First-principles data

Task: estimate the PBE+D3(BJ) result for α-gold monoselenide (C2/m, no. 12).
Answer: density of states within about 0.2 eV of the Fermi energy 0.172 states/eV per atom

Q: What does RPBE give for a (001) film of ScAu2 (about 13 Å thick, with Ag for the outermost Au) (remark: doubtful)?
A: The density of states within about 0.2 eV of the Fermi energy is 0.569 states/eV per atom.

Q: What does GGA-PBE give for the SrCu2N2 (110) surface (P2/m, no. 10) (5.0 Å film)?
A: The density of states within about 0.2 eV of the Fermi energy is 0.749 states/eV per atom.

Q: What does GGA-PBE give for a thin film exposing the (110) face of PtGa (about 10 Å thick, with Al for the outermost Ga)?
A: The density of states within about 0.2 eV of the Fermi energy is 0.376 states/eV per atom.

Task: estimate the GGA-PBE result for Pt2SiGe (Pmc21).
Answer: density of states within about 0.2 eV of the Fermi energy 0.246 states/eV per atom

Task: estimate the r2SCAN+SOC result for the (101) surface of PtPb4 (P4/nbm) (4.4 Å film).
Answer: density of states within about 0.2 eV of the Fermi energy 0.542 states/eV per atom

Task: estimate the GGA-PBE result for Ti2NbN3 (I4/mmm).
Answer: density of states within about 0.2 eV of the Fermi energy 0.425 states/eV per atom

Task: estimate the WC result for the rock-salt zirconium mononitride (001) surface (6.8 Å film).
Answer: density of states within about 0.2 eV of the Fermi energy 0.311 states/eV per atom

Q: What does r²SCAN give for CdSnSb2 (R3m)?
A: The density of states within about 0.2 eV of the Fermi energy is 0.173 states/eV per atom and the mean Fermi speed is 4.494 10⁵ m/s.

Task: estimate the r²SCAN result for a thin film exposing the (100) face of SnBi (about 9 Å thick, with In for the outermost Sn) (remark: doubtful).
Answer: density of states within about 0.2 eV of the Fermi energy 0.486 states/eV per atom

Task: estimate the r²SCAN result for Mn3Sn (P63/mmc, no. 194).
Answer: density of states within about 0.2 eV of the Fermi energy 0.753 states/eV per atom, spin polarization P close to the Fermi level -37.67 % and largest single-site spin moment (m_max) 3.105 μB
As measured, it has an ordered moment of 3 μB (hexagonal, AB-stacked breathing kagome, for Mn, neutron diffraction).

Q: What does GGA-PBEsol give for the (010) surface of Hf2NbTi2C5 (Imm2) (4.5 Å film) (remark: doubtful)?
A: The density of states within about 0.2 eV of the Fermi energy is 0.320 states/eV per atom.

Task: estimate the GGA-PBEsol result for the WCu5 (10-10) surface (P6322, no. 182) (3.9 Å film).
Answer: density of states within about 0.2 eV of the Fermi energy 0.538 states/eV per atom

Q: What does DFT-LDA give for MnP-type platinum silicide?
A: The density of states within about 0.2 eV of the Fermi energy is 0.237 states/eV per atom.

Q: What does PBE+D2 give for the (110) surface of NiAl4 (I4/m) (17.3 Å film)?
A: The density of states within about 0.2 eV of the Fermi energy is 0.478 states/eV per atom.

Task: estimate the PW91 result for the L10 FeNi (110) surface (8.7 Å film).
Answer: density of states within about 0.2 eV of the Fermi energy 0.862 states/eV per atom, spin polarization P close to the Fermi level -57.19 % and largest single-site spin moment (m_max) 2.911 μB

Task: estimate the DFT-LDA result for the (010) surface of TaW (Cmmm) (11.5 Å film).
Answer: density of states within about 0.2 eV of the Fermi energy 0.824 states/eV per atom

Task: estimate the GGA-PBEsol result for the RbLi4La (11-20) surface (P6/mmm, no. 191) (7.8 Å film) (remark: doubtful).
Answer: density of states within about 0.2 eV of the Fermi energy 0.815 states/eV per atom

Q: What does GGA-PBEsol give for the D022 niobium trialuminide (100) surface (7.6 Å film)?
A: The density of states within about 0.2 eV of the Fermi energy is 0.605 states/eV per atom.

Q: What does DFT-LDA give for a thin film exposing the (110) face of AlRu (about 8 Å thick, with Ti for the outermost Al)?
A: The density of states within about 0.2 eV of the Fermi energy is 0.803 states/eV per atom.

Q: What does GGA-PBEsol give for the (111) surface of bcc Fe (Im-3m) (7.2 Å film) (remark: doubtful)?
A: The density of states within about 0.2 eV of the Fermi energy is 1.203 states/eV per atom.

Task: estimate the GGA-PBEsol result for Ag2CuSn (Pmn21, no. 31).
Answer: density of states within about 0.2 eV of the Fermi energy 0.270 states/eV per atom

Task: estimate the optB88-vdW result for the hcp rhodium metal (10-11) surface (P63/mmc, no. 194) (10.3 Å film).
Answer: density of states within about 0.2 eV of the Fermi energy 1.740 states/eV per atom

Task: estimate the r²SCAN result for the HfZrCN (11-20) surface (R3m, no. 160) (8.2 Å film).
Answer: density of states within about 0.2 eV of the Fermi energy 0.252 states/eV per atom